How well do first-principles methods describe NaCuAsO4 (P21/c)?

Volume: lab: 12.06 Å³/atom (293 K, diffraction) | calculated: r2SCAN+U 12 Å³/atom; r2SCAN meta-GGA 11.98 Å³/atom